Simulation summary

Compound, Space group, Theory, Remark, Result, lab value
Li3Ga2H8(BH4), P1, the RPA on formation and cohesion (on PBEsol's orbitals), -, RPA energy of formation ΔE_f -0.18 eV atom⁻¹; atomisation energy per atom within the random phase approximation (RPA) 2.59 eV atom⁻¹, -
Li2SnN2, P-3m1, the RPA on formation and cohesion (on PBEsol's orbitals), from white Sn, RPA energy of formation ΔE_f -0.35 eV atom⁻¹, -
KNa5Bi2, P4/mmm, the RPA on formation and cohesion (on PBEsol's orbitals), -, RPA energy of formation ΔE_f -0.48 eV atom⁻¹; atomisation energy per atom within the random phase approximation (RPA) 1.84 eV atom⁻¹, -
Li4In, R-3m, the RPA on formation and cohesion (on PBEsol's orbitals), from fcc In, RPA energy of formation ΔE_f -0.21 eV atom⁻¹, -
NbP2, C2/m, the RPA on formation and cohesion (on PBEsol's orbitals), -, RPA energy of formation ΔE_f -0.77 eV atom⁻¹, -
KSnP, P6_3mc, the RPA on formation and cohesion (on PBEsol's orbitals), from white Sn, RPA energy of formation ΔE_f -0.46 eV atom⁻¹, -
Pt4AlSi, I4_1/amd, the RPA on formation and cohesion (on PBEsol's orbitals), -, RPA energy of formation ΔE_f -0.76 eV atom⁻¹, -
LaPd2Si2, I4/mmm, the RPA on formation and cohesion (on PBEsol's orbitals), -, RPA energy of formation ΔE_f -0.93 eV atom⁻¹, -
Pd2CuGa, I4/mmm, the RPA on formation and cohesion (on PBEsol's orbitals), -, RPA energy of formation ΔE_f -0.54 eV atom⁻¹; atomisation energy per atom within the random phase approximation (RPA) 3.77 eV atom⁻¹, -
Tc4Al11, P-1, the RPA on formation and cohesion (on PBEsol's orbitals), -, RPA energy of formation ΔE_f -0.48 eV atom⁻¹; atomisation energy per atom within the random phase approximation (RPA) 4.66 eV atom⁻¹, -
Zr2TcAl3, P6_3/mmc, the RPA on formation and cohesion (on PBEsol's orbitals), from hcp Zr, RPA energy of formation ΔE_f -0.56 eV atom⁻¹, -
beta-ZrNCl, -, the RPA on formation and cohesion (on PBE's orbitals), -, RPA energy of formation ΔE_f -1.95 eV atom⁻¹; atomisation energy per atom within the random phase approximation (RPA) 5.87 eV atom⁻¹, -
SrRh6As4, P-6m2, the RPA on formation and cohesion (on PBEsol's orbitals), from grey As, RPA energy of formation ΔE_f -0.66 eV atom⁻¹, -
ZrAu3, Pmmn, the RPA on formation and cohesion (on PBEsol's orbitals), from hcp Zr, RPA energy of formation ΔE_f -0.53 eV atom⁻¹, -
rock-salt ScS, Fm-3m, the RPA on formation and cohesion (on PBE's orbitals), -, RPA energy of formation ΔE_f -2.04 eV atom⁻¹; atomisation energy per atom within the random phase approximation (RPA) 5.22 eV atom⁻¹, "formation enthalpy -413 kJ/mol (NaCl type, 298 K)"
YRh2Al3, P6/mmm, the RPA on formation and cohesion (on PBEsol's orbitals), -, RPA energy of formation ΔE_f -0.87 eV atom⁻¹; atomisation energy per atom within the random phase approximation (RPA) 4.95 eV atom⁻¹, -
breithauptite (NiSb), P63/mmc, the RPA on formation and cohesion (on PBEsol's orbitals), -, RPA energy of formation ΔE_f -0.29 eV atom⁻¹, "formation enthalpy -66 kJ/mol (hexagonal, 298 K)"
CsAuO2, Cmcm, the RPA on formation and cohesion (on PBEsol's orbitals), -, RPA energy of formation ΔE_f -0.83 eV atom⁻¹; atomisation energy per atom within the random phase approximation (RPA) 3.00 eV atom⁻¹, -
Pd2CuSn, Pmmn, the RPA on formation and cohesion (on PBEsol's orbitals), from white Sn, RPA energy of formation ΔE_f -0.48 eV atom⁻¹, -
Sr2Bi, I4/mmm, the RPA on formation and cohesion (on PBEsol's orbitals), -, RPA energy of formation ΔE_f -0.88 eV atom⁻¹; atomisation energy per atom within the random phase approximation (RPA) 2.71 eV atom⁻¹, -
NaAlF4, Cmcm, the RPA on formation and cohesion (on PBEsol's orbitals), -, RPA energy of formation ΔE_f -3.53 eV atom⁻¹; atomisation energy per atom within the random phase approximation (RPA) 4.63 eV atom⁻¹, -
B2 TiRu, -, the RPA on formation and cohesion (on PBE's orbitals), -, RPA energy of formation ΔE_f -0.78 eV atom⁻¹; atomisation energy per atom within the random phase approximation (RPA) 6.25 eV atom⁻¹, formation enthalpy -154 kJ/mol (calorimetry)
BaZnSn, P6_3/mmc, the RPA on formation and cohesion (on PBEsol's orbitals), from white Sn, RPA energy of formation ΔE_f -0.63 eV atom⁻¹, -
SrMgVN3, P21, the RPA on formation and cohesion (on PBEsol's orbitals), -, RPA energy of formation ΔE_f -1.02 eV atom⁻¹; atomisation energy per atom within the random phase approximation (RPA) 4.75 eV atom⁻¹, -
TiBe, Pm-3m, the RPA on formation and cohesion (on PBEsol's orbitals), from hcp Ti, RPA energy of formation ΔE_f -0.17 eV atom⁻¹, -
rock-salt LaP, -, the RPA on formation and cohesion (on PBE's orbitals), -, RPA energy of formation ΔE_f -1.69 eV atom⁻¹, formation enthalpy -72.2 kcal/mol (NaCl type)
Sc2SnC, P63/mmc, the RPA on formation and cohesion (on PBEsol's orbitals), from white Sn, RPA energy of formation ΔE_f -0.81 eV atom⁻¹, -
NaLiBa2F6, P2_1/c, the RPA on formation and cohesion (on PBEsol's orbitals), -, RPA energy of formation ΔE_f -3.61 eV atom⁻¹; atomisation energy per atom within the random phase approximation (RPA) 4.56 eV atom⁻¹, -
Li5Cu9Al2Si4, P-4m2, the RPA on formation and cohesion (on PBEsol's orbitals), -, RPA energy of formation ΔE_f -0.20 eV atom⁻¹; atomisation energy per atom within the random phase approximation (RPA) 3.21 eV atom⁻¹, -
Pt3Pb2Se2, R-3m, the RPA on formation and cohesion (on PBEsol's orbitals), -, RPA energy of formation ΔE_f -0.31 eV atom⁻¹, -
orthorhombic Sr2Si, -, the RPA on formation and cohesion (on PBEsol's orbitals), -, RPA energy of formation ΔE_f -0.42 eV atom⁻¹; atomisation energy per atom within the random phase approximation (RPA) 2.87 eV atom⁻¹, "formation enthalpy -119.1 kJ/mol (powder, 298 K, Knudsen effusion mass spectrometry and weight loss)"
B2 NiAl, Pm-3m, the RPA on formation and cohesion (on PBE's orbitals), -, RPA energy of formation ΔE_f -0.60 eV atom⁻¹; atomisation energy per atom within the random phase approximation (RPA) 4.23 eV atom⁻¹, formation enthalpy -28.1 kcal/mol (298 K)